First-principles data

C7H10N2O2 (space group P-1, triclinic) / HSE06+D3(BJ) / calculated band-gap energy: 5.90 eV
Bi2SeTe2 (space group R3m, rhombohedral) / HSE06 hybrid DFT / calculated band-gap energy: 0.86 eV [experimental value: Bi2SeTe2 (kawazulite, rhombohedral tetradymite-type, R-3m): band gap 0.3 eV (single crystal, 295 K, infrared reflectance with Kramers-Kronig analysis)]
TlAgMnSnCl6 (space group R3, rhombohedral) / MS2 / total magnetic moment per atom: 0.50 Bohr magnetons per atom
Lu2Pt3Pd3 (space group Pmmm, orthorhombic) / TM / mean density of states in a window of roughly ±0.2 eV centred on E_F: 0.757 states/eV per atom
Na2AlH5 (space group P4/mmm) / r2SCAN0 / calculated band-gap energy: 3.97 eV
Ru2SiGe (space group P21, monoclinic) / HSE06 hybrid DFT / calculated minimum direct energy gap: 0.797 eV [experimental value: RuSi0.5Ge0.5 (alloy, P213): band gap 0.2 eV (electrical transport)]
Co4V2Si3Ge (space group Amm2) / r2SCAN+rVV10 / mean density of states in a window of roughly ±0.2 eV centred on E_F: 0.775 states/eV per atom / spin polarization P close to the Fermi level: 27.87 % / maximum site-projected spin moment: 2.044 μB
WSn2Se6 (space group P-6m2) / DFT-LDA / mean density of states in a window of roughly ±0.2 eV centred on E_F: 0.300 states/eV per atom